Calculated properties

| Formula | Symmetry | System | Method | Result | expt. |
|---|---|---|---|---|---|
| Y2ScAlO6 | P-6m2, hexagonal | -0.5% isotropic strain within the (0001) plane | DFT-PBEsol | lowest optical phonon at the zone centre (negative if imaginary) 101.2 cm⁻¹ | - |
| GeSi2O6 | C222 | +2.4% biaxial strain in the (100) plane | HSE06@PBE | calculated band gap 6.39 eV | - |
| CsCu2Cl3 | Cmcm | - | PBE0 | calculated smallest direct gap 4.418 eV | CsCu2Cl3 (Cmcm): optical gap 4.33 eV (film, 90 K, optical absorption) |
| InGa3Sb4 | R3m, rhombohedral | - | MACE-MPA-0 (machine-learned potential) | lowest optical phonon at the zone centre (negative if imaginary) 33.92 cm⁻¹ | - |
| KCd4P3 | R-3m, rhombohedral | -1.5% isotropic strain within the (0001) plane | DFT-PBEsol | volume 23.3 Å³/atom | unstrained KCd4P3 (R-3m): volume 24.20 Å³/atom (200 K, diffraction) |
| YPSe2Te2 | P-6m2 | - | PBE+D3(BJ) | density of states within about 0.2 eV of the Fermi level 0.431 states/eV per atom | - |
| HfZrPdPtSi2 | Pmc21 | +1.6% biaxial strain in the (010) plane, other dimensions held | CHGNet 0.3.0 (machine-learned potential) | energy relative to the unstrained cell 7.578 meV/atom; mean in-plane stress, positive in tension 4.425 GPa | - |
| Cu3Fe2Ni5 | P4/mmm, tetragonal | - | DFT-PBEsol | calculated band gap 0.00 eV | - |